With DFT (r2SCAN), we obtain for the (110) surface of AgCuAl2 [P4mm] (9.9 Å film) a work function φ of 4.43 eV. Calculations on YIn₂AlO₆ [#146] with HSEsol yield a calculated maximum bandgap in the neighbourhood of the Fermi energy of 4.112 eV and a calculated E_LUMO − E_HOMO of 4.112 eV. Calculations on the (0001) surface plane of CaSnO₃ [#148] (thickness t = 5.1 Å) with DFT (PBEsol) yield an avg. NN distance rNN of 2.099 Å, a vertical distance between the film's topmost and bottommost nuclei of 3.656 Å and a minimum distance between any two atoms of 2.085 Å. With LDA (VWN), we obtain for a (001) film of PtAl (about 7 Å thick) a density of electronic states g(E) within roughly 0.2 eV on either side of the Fermi level of 0.324 states/eV per atom. Calculations on a nanosheet of SnSeS [#1] (2 monolayers) with MACE-MPA-0+D3(BJ) (machine-learned potential) yield a cleavage energy of 0.37 J/m². Calculations on the (100) surface plane of beta-Ga₂O₃ [#12] (thickness t = 17.9 Å) with DFT (PBE) yield a conduction band minimum below the vacuum level of 4.72 eV. In experiments on it, the electron affinity is 4 eV (single crystal, (100) face, photoemission spectroscopy). With DFT (PBE), we obtain for WMoC [#18] (remark: doubtful: the average over energy may be far from the value at the Fermi level itself, and can even change the other way) a density of electronic states g(E) within roughly 0.4 eV on either side of the Fermi level of 0.527 states/eV per atom. Calculations on the (001) surface of Ti3Sn [Cmcm] (4.7 Å film) with DFT (PBE) yield a work function φ of 4.23 eV. Calculations on Ge₂NBr [#31] with DFT (LDA) yield a volume of 17.9 Å³/atom. With DFT (PBEsol), we obtain for RuCuAl₂ [#65] a unit-cell edge length a of 5.717 Å, a b lattice parameter of 24.04 Å and a lattice parameter c of 3.037 Å. Calculations on the neutral point defect V_Hf (site 2 of 2) in ordered Hf₀.₈Zr₀.₂C [#12] (30 atoms per supercell) with DFT (r2SCAN) yield a density of electronic states g(E) within roughly 0.4 eV on either side of the Fermi level of 0.279 states/eV per atom. With DFT (r2SCAN), we obtain for the (111) surface plane of C [#227] (d_slab = 14.4 Å, hydrogen termination) a conduction band minimum below the vacuum level of 0.49 eV. Calculations on Y₃InN₄ [#166] with hybrid DFT (HSE06) yield a calculated maximum bandgap in the neighbourhood of the Fermi energy of 1.894 eV and a calculated E_LUMO − E_HOMO of 1.894 eV. Calculations on a film, in (110) orientation, of ZnO (thickness ~9 Å, Mg replacing the outermost Zn atoms) with HSEsol yield a calculated Eg^dir of 2.328 eV. With DFT (PBEsol), we obtain for the (110) surface of Pt [Fm-3m] (6.9 Å film) an avg. NN distance rNN of 2.644 Å, a vertical distance between the film's topmost and bottommost nuclei of 5.260 Å and a minimum distance between any two atoms of 2.630 Å. Calculations on PdTa₂N₃Br₃ [#8] with DFT (LDA) yield a volume of 17.3 Å³/atom. With DFT (r2SCAN), we obtain for the neutral point defect Nᵢ in YScN₂ [#123] (32-atom simulation cell, with respect to the elemental phases) a defect formation enthalpy ΔHf of 2.04 eV. With DFT (PBEsol), we obtain for the point defect Ni_Co in half-Heusler MnCoSb [#216] (sublattice concentration 1/8) a density of electronic states g(E) within roughly 0.4 eV on either side of the Fermi level of 0.601 states/eV per atom, a total spin moment ms of the cell of 25.28 μ_B and a maximum site-projected spin moment of 3.479 μ_B. With PBE+rVV10L, we obtain for Pb2SSe [R-3m] (remark: doubtful: it includes the strain energy of another functional's geometry) an E_f of -0.59 eV atom⁻¹. With PW91, we obtain for the (100) surface plane of NbWMoSi₆ [#42] (thickness t = 9.1 Å) a work function φ of 3.98 eV. Calculations on the point defect Pb_Al in TiNb₄AlC₂ [#187] (sublattice concentration 1/4) with DFT (PBEsol) yield an average distance from the dopant site to its 12 nearest neighbors of 3.001 Å. With MS2, we obtain for TiPdSi₂ [#26] (remark: doubtful: it includes the strain energy of another functional's geometry) an E_f of -0.37 eV atom⁻¹. Calculations on the point defect Ni_Co (site 2 of 2) in MgCo₂ [#194] (sublattice concentration 1/24) with DFT (PBEsol) yield a density of electronic states g(E) within roughly 0.4 eV on either side of the Fermi level of 1.124 states/eV per atom, a spin polarisation near the Fermi level of -47.81 %, a total spin moment ms of the cell of 27.98 μ_B and a maximum site-projected spin moment of 1.338 μ_B. Calculations on the (11-20) surface of MgZnO2 [P3m1] (8.2 Å film) with DFT (LDA) yield a conduction band minimum below the vacuum level of 4.14 eV. With WC, we obtain for the (11-20) surface of θ-TaN [P-6m2] (7.4 Å film) a work function φ of 4.18 eV. As measured, TaN (phase not stated) has a work function of 4.3 eV (film, approximate, gate metal). With DFT (PBE), we obtain for In₂GaAl₃P₆ [#8] an E_f of -0.44 eV atom⁻¹. With DFT (r2SCAN), we obtain for the (010) surface plane of ordered Sb₂Se₀.₅Te₂.₅ [#8] (thickness t = 8.5 Å) an E_vac − E_VBM of 4.99 eV. With MACE-MPA-0 (machine-learned potential), we obtain for ScBiAl₂O₆ [#146] a volume of 10.8 Å³/atom. With DFT (r2SCAN), we obtain for the (010) surface plane of CdSb [#61] (thickness t = 12.4 Å) a conduction band minimum below the vacuum level of 3.88 eV. With vdW-DF-cx, we obtain for the point defect S_Br (next to 1 Cr and 2 Cu) in CuCrBr₄ [#10] (sublattice concentration 1/16) a density of electronic states g(E) within roughly 0.4 eV on either side of the Fermi level of 0.518 states/eV per atom, a spin polarisation near the Fermi level of 65.75 %, a total spin moment ms of the cell of 11 μ_B and a maximum site-projected spin moment of 3.067 μ_B. Calculations on the point defect Zr_Ti in Ag₂CdTiO₄ [#164] (sublattice concentration 1/4) with DFT (PBEsol) yield a density of electronic states g(E) within roughly 0.4 eV on either side of the Fermi level of 0.698 states/eV per atom. With rev-vdW-DF2, we obtain for rhombohedral GeSe a volume of 23.1 Å³/atom. Experimentally, GeSe (Pnma) has a volume of 22.57 Å³/atom (diffraction).